When Li<sub>2</sub>SiN<sub>2</sub> in I-42d, No. 122 is calculated with r2SCAN, the energy of formation is -1.12 eV per atom.

We ran r2SCAN on the Zn<sub>7</sub>CuLi<sub>24</sub>P<sub>4</sub>(0001) surface in P3m1, No. 156 (remark: on the first side of (0001), next to Cu, Li and Zn) and found that its barrier to splitting adsorbed N2 in r2SCAN is 0.91 eV, its transition-state energy for splitting N2 in r2SCAN is -0.08 eV and its energy of N2's fragments side by side in r2SCAN is -0.96 eV.

When Ag<sub>2</sub>SrGeS<sub>4</sub> in I222, No. 23 is calculated with r2SCAN, the volume is 22.6 Å³ per atom.

When Fe3Co4Ge in P4/mmm is calculated with r2SCAN, the shear modulus is 111 GPa and the Young's modulus is 281 GPa.

When a dilute Sb solute in Co3NiSi4 in R3 is calculated with r2SCAN, the heat of solution of Sb is 2.78 eV, the heat of solution of Sb at saturation is 2.78 eV, the change of volume by one atom of Sb is 10.2 Å³ and the excess of the heat at saturation over that from the element is 0.00 eV.

When AlMo7Si15PO48 in P1 is calculated with r2SCAN+U (remark: the magnetic order is undecided), the largest atomic moment is 1.06 μB, the magnetisation is 0.08 T and the lead of parallel spins over the best other order is -12.4 meV per magnetic atom.

We ran r2SCAN+D4 on TiCu<sub>2</sub>Te<sub>4</sub> in P-3m1, No. 164 and found that its mean surface energy of the equilibrium shape is 0.30 J/m², its share of the equilibrium shape on its main form of face is 53 %, its flatness of the equilibrium shape is 3.24, its elongation of the equilibrium shape is 1, its sphericity of the equilibrium shape is 0.74 and its formation energy of a 5 nm particle is -0.309 eV per atom.

When CuRbCsAs in Pmn2<sub>1</sub>, No. 31 (start: r²SCAN) is calculated with G₀W₀@r2SCAN, the least direct gap by G0W0 from r2SCAN is 1.14 eV and the excess of the least direct gap over the band gap by G0W0 from r2SCAN is 0.00 eV.

When NaPbLaIr6B7N7Te12 in P3 is calculated with r2SCAN+rVV10, the bulk modulus is 56 GPa.

When interstitial H in Ta3BC2 in Cmcm is calculated with revTPSS (remark: in a cell of 48 atoms), the binding energy of one added H atom is -1.01 eV and the volume that one added H atom takes up is 2.2 Å³.

We ran r2SCAN on the Ti<sub>3</sub>C<sub>2</sub>Sb<sub>2</sub>(0001) surface in R-3m, No. 166 (slab: large) and found that its adsorption energy of F by r2SCAN is 1.07 eV.

When NbCuO<sub>3</sub> in C2/m, No. 12 is calculated with HSE06, the theoretical least direct gap is 2.25 eV. Measurements on it find a smallest direct gap of 2.09 eV (powder, diffuse reflectance).